Simulation summary

crystal, symmetry, system, theory, remark, result, measured
ullmannite-type IrSbS, -, -, r2SCAN, without LO-TO splitting, maximum zone-center phonon frequency (no LO-TO splitting) 359 cm-1, -
ordered Mg0.5Zn0.5SnO3, R3, -, HISS, -, CBM effective mass 0.31 m₀, -
Mg4CdSSe4, Imm2, -, HSE06, -, theoretical min. direct gap 3.277 eV, -
Sc3Se2S2, C2/m, +1% biaxial strain parallel to (001), PBEsol, -, mean atomic volume 21 A^3/atom, -
GeBiTe2Se, C2, -1% biaxial strain in the (001) plane, LDA, -, theoretical energy band gap 0.0 eV, -
YBS3, C2/m, +0.75% biaxial strain parallel to (001), r2SCAN, without LO-TO splitting, maximum zone-center phonon frequency (no LO-TO splitting) 673 cm-1, -
Sr2In2O5, P4/mmm, -, PBEsol, -, minimum optical phonon frequency ω_min at the Γ point (imaginary modes negative) -96.71 cm-1, -
Sr6SnGeNF, F-43m, -, SevenNet-0+D3(BJ) (machine-learned potential), -, isotropic aggregate V_P 3.523 km s⁻¹; aggregate shear-wave velocity V_S 1.954 km s⁻¹; Θ_D (elastic) 215.1 K, -
ordered BeS0.2Te0.8, R3m, -1% biaxial strain parallel to (10-10), HSE06, -, theoretical energy band gap 2.3 eV, -
Y3Lu3Al2O2, Fmmm, -, r2SCAN+rVV10, doubtful: the cell and its end members may not have kept one structure, mixing energy relative to Y3AlO and Lu3AlO in the Pm-3m structure 1.422 meV atom⁻¹, -
Ba2In2O5 (barium indium oxide), I-42m, -, HSE06, -, theoretical energy band gap 3.0 eV, "Ba2In2O5 (Ima2): optical gap = 2.94 eV (at an unstated temperature, by diffuse reflectance spectroscopy, on a polycrystal)"
NbTaAl10, P312, -, revTPSS, -, "near-Fermi-level density of states (DOS, window half-width ≈ 0.4 eV) 0.557 states/eV per atom", -
MnCo3Ga4, P4/mmm, [001] axis strained uniaxially by +3%, PBEsol+SOC, -, "near-Fermi-level density of states (DOS, window half-width ≈ 0.2 eV) 0.531 states/eV per atom; max. atomic spin moment m_s 2.609 μ_B; maximum absolute local orbital moment 0.026 μ_B", -
VW2B2, P4/mbm, -, SCAN, -, theoretical energy band gap 0.0 eV, -
NaAg2AlF6, R-3, -, r2SCAN, -, static ε_r 8, -
NbO2 (niobium(IV) oxide), Cm, -, PBEsol+DMFT, -, largest lasting magnetic moment of any d shell in the paramagnetic regime 0.199 μ_B; maximum instantaneous local moment of a d shell 1.476 μ_B; quasiparticle mass enhancement 1/Z 1.177, -
rock-salt calcia, -, +2% biaxial strain parallel to (110), PET-OMat-S+D3(BJ) (machine-learned potential), without LO-TO splitting, maximum zone-center phonon frequency (no LO-TO splitting) 272 cm-1, unstrained CaO (Fm-3m): highest zone-centre phonon = 295 cm⁻¹ (infrared dielectric response)
CoPtNi, Imm2, -, OFR2, -, mean atomic volume 12 A^3/atom, -
ordered Sc2S0.5Se0.5Te2, Pm, -, HSE06+D3(BJ), -, theoretical min. direct gap 1.351 eV, -
Sr3CaSO3, Amm2, -, PBEsol, -, mean atomic volume 18 A^3/atom, -
tetragonal SrTiO3, I4/mcm, -, PBEsol, -, mean atomic volume 12 A^3/atom, volume = 11.84 Å³/atom (diffraction)
NaAuICl, R3m, -, r2SCAN, -, formation energy from the elements -1.0 eV atom⁻¹, -
brookite TiO2, Pbca, "+1.6% uniaxial strain along [001], other dimensions held", r2SCAN, -, static ε_r 68, "unstrained TiO2 (brookite, Pbca): static permittivity = 78 (298 K, at 1 MHz)"
InGa5As3Sb3, P3m1, +2.4% biaxial strain parallel to (0001), r2SCAN, -, minimum optical phonon frequency ω_min at the Γ point (imaginary modes negative) 32.18 cm-1, -